Co3Al2NiPt4 (space group No. 38) was studied in EAM (force field), where its average volume per atom equals 13.4 Å3/atom.
Within DFT-HSE06, W4TaZr (space group No. 186) is found to have an average volume per atom of 17.9 Å3/atom.
Cu5Au3In (space group Imm2) was studied in HISS, where its average volume per atom equals 14.9 Å3/atom.
HfTiCN (space group No. 123) was studied in PET-OMAD-S (machine-learned potential), where its average volume per atom equals 10.7 Å3/atom.
Within r2SCAN+SOC, TiTaPtAl3 (space group Amm2) is found to have an average volume per atom of 15.6 Å3/atom.
Within r2SCAN+D3(BJ)-ATM, InGeTe3 (space group No. 162) is found to have an average volume per atom of 32.2 Å3/atom.
Within DFT-r2SCAN, Mo5Ta (space group No. 12) is found to have an average volume per atom of 16.0 Å3/atom.
Within DFT-HSE06, Ca5Ba4Se3Te6 (space group No. 5) is found to have an average volume per atom of 35.2 Å3/atom.
Within DFT-HSE06, PbCa2Br6 (space group No. 162) is found to have an average volume per atom of 34.7 Å3/atom.
scandium monotelluride (ScTe) (space group No. 63) was studied in PET-MAD-S 1.6 (machine-learned potential), where its average volume per atom equals 25.4 Å3/atom. In the lab, ScTe (P63/mmc) shows a volume of 24.71 Å³/atom (293 K, diffraction).
Within MACE-MPA-0 (machine-learned potential), Ga3WHf2 (space group No. 166) is found to have an average volume per atom of 16.9 Å3/atom.
Within HISS, half-Heusler NiTiGe is found to have an average volume per atom of 14.5 Å3/atom.
InPd2Er (space group No. 225) was studied in CHGNet 0.3.0 (machine-learned potential), where its average volume per atom equals 19.4 Å3/atom. In the lab, it shows a volume of 18.63 Å³/atom (diffraction).
Within DFT-PBEsol, BaSrTi2Sn4O12 (space group I4mm) is found to have an average volume per atom of 13.0 Å3/atom.
Sc2Pd2Sn (space group P4/mbm) was studied in PET-OMAD-S (machine-learned potential), where its average volume per atom equals 18.5 Å3/atom.
Cu2ScMg (space group No. 194) was studied in DFT-r2SCAN, where its average volume per atom equals 16.5 Å3/atom.